First-principles data

Crystal & Symmetry & System & Method & Remark & Result & experiment \\
\hline
LiMnPO4 & Pnma & - & GGA-PBE & - & formation energy -2.13 eV/atom & - \\
gallium nitride & - & +1.5% (0001) biaxial strain, out-of-plane dimension fixed & PBE+D3(BJ) & - & hole mass (harmonic mean over directions) 0.357 m_e; energy relative to the unstrained cell 6.966 meV/atom; mean in-plane stress, positive in tension 5.949 GPa & unstrained GaN (hexagonal, P63mc): hole mass 0.8 m_e (300 K) \\
AlInSc$_{2}$O$_{6}$ & P-6m2 & P = 16 GPa & SevenNet-l3i5 (machine-learned potential) & - & volume 11.1 Å³/atom & - \\
In$_{2}$GaAlO$_{6}$ & P$\bar{6}$m2, No. 187 & - & GGA-PBE & doubtful: it includes the strain energy of another functional's geometry & formation energy -1.93 eV/atom & - \\
ZnHg$_{2}$Te$_{3}$ & C2 & - & GGA-PBE & - & formation energy -0.18 eV/atom & - \\
SnPd$_{2}$Au$_{2}$Sb & Pmm2 & - & GGA-PBE & - & volume 22.4 Å³/atom & - \\
CrHf$_{3}$N$_{4}$ & C2/m & - & GGA-PBEsol & doubtful & formation energy -1.51 eV/atom & - \\
tetragonal hafnia & - & uniaxial [001] strain of -0.5% & GGA-PBE & - & static dielectric constant 183.8 & unstrained HfO2 (phase not stated): static permittivity 25 (bulk value) \\
NbFeCa$_{2}$O$_{6}$ & P4/mmm & - & MACE-MPA-0 (machine-learned potential) & - & elastic constant C11 319.6 GPa; elastic constant C12 91.24 GPa; elastic constant C13 89.12 GPa; elastic constant C33 262.1 GPa; elastic constant C44 -555.8 GPa & - \\
Ti3Ta2Al11 & P4mm & - & RPBE & - & density of states within about 0.4 eV of the Fermi level 0.401 states/eV per atom & - \\
cubic GaMn$_{3}$ & Fm-3m & uniaxial [110] strain of +4.5% & MACE-MPA-0 (machine-learned potential) & - & volume 12.7 Å³/atom & - \\
Ti$_{3}$TaSi$_{4}$ & Pmmm & - & GGA-PBEsol & - & longest distance from Si to its first shell of neighbours 2.892 Å & - \\
PZT 50/50 & I4mm & - & GGA-PBE & without LO-TO splitting & highest zone-center phonon 774 cm-1 & - \\
anatase-type zirconium dioxide & I4$_{1}$/amd & - & RPBE & - & bulk modulus 164 GPa & ZrO2 (ZrO2 type, 7-coordinated, P21/c): bulk modulus 210 GPa \\
IrW$_{3}$Ti$_{4}$Si$_{8}$ & Pm & uniaxial [010] strain of +3% & GGA-PBEsol & - & calculated band gap 0.00 eV & - \\
SnWS$_{4}$ & Pmn2$_{1}$ & - & rev-vdW-DF2 & - & formation energy -0.53 eV/atom & - \\
fluorite titanium dioxide & Fm-3m & - & r²SCAN & - & volume 9.2 Å³/atom & TiO2 (P42/mnm): volume 10.39 Å³/atom (diffraction) \\
Sr2YInTe5 & Cmc21 & - & r²SCAN & - & electron effective mass 0.25 m_e & - \\
TiNiCdTe$_{4}$ & - & two-dimensional crystal & GGA-PBE & - & lattice constant a 3.817 Å; mean distance to the nearest neighbour 2.755 Å; height between the outermost atoms 10.74 Å; shortest distance from Ti to its first shell of neighbours 2.757 Å; longest distance from Ti to its first shell of neighbours 2.885 Å & - \\
TiPd$_{2}$PtSi$_{4}$ & Pm & - & SevenNet-l3i5 (machine-learned potential) & doubtful: it relaxed to a cell whose proportions differ from the given one's by over 8% & bulk modulus 130 GPa & - \\
Sn$_{3}$Sr$_{2}$BaO$_{9}$ & P4/mmm & uniaxial [110] strain of +2.4% & optB88-vdW & - & calculated band gap 1.01 eV & - \\
Ga$_{2}$InPAs$_{2}$ & P3m1 & - & r²SCAN & - & volume 23.7 Å³/atom & - \\
Ba2TiSnO6 & P4/mmm & +1.5% biaxial strain in the (001) plane & PET-OMat-S (machine-learned potential) & - & energy relative to the unstrained cell 5.342 meV/atom; mean in-plane stress, positive in tension 3.998 GPa & - \\
WMoTe4 & P21/m & - & LDA & doubtful: it includes the strain energy of another functional's geometry & formation energy -0.14 eV/atom & - \\